First-principles data

| crystal | symmetry | system | lab value | method | remark | result |
|---|---|---|---|---|---|---|
| lanarkite (Pb$_{2}$SO$_{5}$) | - | - | volume 15.61 Å³/atom (diffraction) | DFT (PBE) | - | atomic volume 16.6 A^3/atom |
| LaPd5 | P6/mmm | - | volume 17.97 Å³/atom (diffraction) | DFT (PBEsol) | - | atomic volume 17.9 A^3/atom |
| Ga$_{2}$Al$_{3}$N$_{4}$As | Imm2 | - | - | r2SCAN meta-GGA | - | formation energy from the elements -0.84 eV per atom |
| MoS$_{2}$ | - | free-standing 2D crystal, in-plane uniaxial ε = -0.8%, ⊥ shortest lattice translation | - | DFT-LDA | - | ionization potential (IP) 6.08 eV |
| In5GaAs6 | Cm | - | - | HSEsol | - | calculated smallest valence-to-conduction band gap at the same k-point 0.166 eV |
| PbSrTi$_{2}$O$_{6}$ | P4/mmm | P = 10 GPa | - | MACE-MPA-0 (machine-learned potential) | - | atomic volume 11.8 A^3/atom |
| GaAlN$_{2}$ | P3m1 | (0001)-plane biaxial strain: +1.6%, cell clamped out of plane | - | DFT (PBEsol) | - | harmonic average of the effective mass of holes over crystal directions 0.681 m0; energy difference ΔE with respect to the unstrained lattice 8.124 meV/atom; average in-plane stress (σ$_{xx}$ + σ$_{yy}$)/2 (tensile > 0) 7.382 GPa |
| MnCo | P$\bar{6}$m2 | -3% [0001] uniaxial strain | - | r2SCAN meta-GGA | - | atomic volume 10.0 A^3/atom |
| PbZrO$_{2}$Se | P4/mmm | P = 6 GPa | - | DFT (PBEsol) | - | volumetric strain -5.029 % |
| MgS$_{2}$ | R$\bar{3}$m | - | - | DFT (PBEsol) | - | lowest zone-centre optic mode frequency (negative when imaginary) 161.3 cm^-1 |
| Hf$_{4}$SSe$_{6}$Te | Pm | biaxial ε$_{∥}$ = -1.2%, (001) plane | - | PBE0 | doubtful: the run may have ended in a false, metastable or unconverged electronic or spin state | calculated energy gap 0.00 eV |
| KCuInS$_{3}$ | Imm2 | - | - | DFT (PBE) | - | formation energy from the elements -0.36 eV per atom |
| YF$_{3}$ | Pm$\bar{3}$m | input symmetry: R32, No. 155 | - | GW (G₀W₀@PBE) | - | calculated smallest valence-to-conduction band gap at the same k-point 11.24 eV |
| Ag$_{2}$Mn$_{2}$AsSb | P4mm | lattice parameters set to Cu$_{2}$Mn$_{2}$AsSb values | - | DFT (PBEsol) | - | net magnetization 0.04 μB/atom |
| thortveitite-type In$_{2}$Ge$_{2}$O$_{7}$ | - | +1.2% [001] uniaxial strain | unstrained In2Ge2O7 (C2/m): volume 12.73 Å³/atom (300 K, diffraction) | DFT (PBEsol) | - | atomic volume 13.1 A^3/atom |
| W$_{2}$Sn$_{2}$SeTe$_{7}$ | Pm | - | - | PET-MAD-S 1.6 (machine-learned potential) | doubtful: it includes the strain energy of another functional's geometry | formation energy from the elements -0.05 eV per atom |
| GaSc$_{3}$N$_{4}$ | Pm | - | - | r2SCAN meta-GGA | - | conduction-band effective mass 0.63 m0 |
| cuprite-type Ag$_{2}$O | - | - | volume 17.50 Å³/atom (diffraction) | SCAN | - | atomic volume 17.7 A^3/atom |
| ZrTaPd$_{2}$Si$_{4}$ | Pm | - | - | DFT (PBEsol) | - | formation energy from the elements -0.48 eV per atom |
| PbSi$_{2}$N$_{4}$ | I$\bar{4}$2d | - | - | r2SCAN meta-GGA | - | elastic modulus C$_{33}$ 195.3 GPa; elastic modulus C$_{44}$ 133.3 GPa; Poisson's ratio (Hill) 0.298; polycrystalline longitudinal sound velocity 6.901 km s⁻¹; S-wave velocity of the polycrystalline material 3.700 km s⁻¹; Debye temperature from elastic constants 541.5 K |
| NbPtSe$_{2}$Te$_{2}$ | P2/m | - | - | rSCAN | - | density of states N(E) averaged over approximately E$_{F}$ ± 0.2 eV 0.555 states/eV per atom |
| LaBi3 | Pm-3m | - | - | DFT (PBEsol) | doubtful | density of states N(E) averaged over approximately E$_{F}$ ± 0.2 eV 0.610 states/eV per atom; mean Fermi speed 6.977 10⁵ m/s |
| CdHgS2 | R3m | - | - | Stillinger-Weber (force field) | - | bulk modulus B 65 GPa |
| ZrTiO$_{4}$ | P2/c | - | ZrTiO4 (orthorhombic, Pbcn): density 5.15 g/cm³ (theoretical density from unit cell) | DFT (PBEsol) | - | lattice parameter a 5.477 angstrom; lattice constant b 5.494 angstrom; cell length c 5.761 angstrom; crystal density 4.400 g/cm3; average nearest-neighbour interatomic distance 1.947 angstrom; interaxial angle β in the conventional cell 117.8 deg |
| AuSn$_{8}$Sb | C222 | biaxial ε$_{∥}$ = -0.8%, (001) plane | - | r2SCAN meta-GGA | - | energy difference ΔE with respect to the unstrained lattice 0.429 meV/atom; average in-plane stress (σ$_{xx}$ + σ$_{yy}$)/2 (tensile > 0) -0.368 GPa |
| LiMg7 | P-6m2 | - | - | DFT (PBEsol) | - | atomic volume 22.1 A^3/atom |
| In2Ga2SSe3 | P3m1 | - | - | PBE+D3(BJ) | - | calculated energy gap 0.52 eV |
| Al$_{5}$PAs$_{4}$ | I$\bar{4}$m2 | - | - | MACE-MPA-0 (machine-learned potential) | - | elastic modulus C$_{44}$ 50.59 GPa; Poisson's ratio (Hill) 0.314; Vickers hardness H$_{V}$ from an empirical formula 5.575 GPa; polycrystalline longitudinal sound velocity 6.341 km s⁻¹; S-wave velocity of the polycrystalline material 3.301 km s⁻¹; Debye temperature from elastic constants 387.7 K |
| Zr$_{2}$S$_{3}$Te | P3m1 | biaxial ε$_{∥}$ = -3%, (0001) plane | - | PBE+D3(BJ) | - | density of states N(E) averaged over approximately E$_{F}$ ± 0.2 eV 0.563 states/eV per atom; energy difference ΔE with respect to the unstrained lattice 17.66 meV/atom; average in-plane stress (σ$_{xx}$ + σ$_{yy}$)/2 (tensile > 0) -4.149 GPa |
| Cs$_{2}$SiF$_{6}$ | Fm$\bar{3}$m | lattice parameters set to Rb$_{2}$SiF$_{6}$ values | - | r2SCAN meta-GGA | - | calculated smallest valence-to-conduction band gap at the same k-point 9.042 eV |
| Cu$_{3}$In$_{2}$AlO$_{6}$ | C2/m | uniaxial ε_[001] = +4.5%, ε$_{⊥}$ = 0 | - | PET-MAD-S 1.6 (machine-learned potential) | - | energy difference ΔE with respect to the unstrained lattice 20.62 meV/atom; σ (uniaxial, tension positive) 11.53 GPa |
| sphalerite ZnTe | - | biaxial ε$_{∥}$ = -1%, (111) plane | unstrained ZnTe (sphalerite, F-43m): electronic permittivity 7.28 | DFT (PBE) | doubtful | orientationally averaged electronic relative permittivity ε$_{r}$,∞ 9.054 |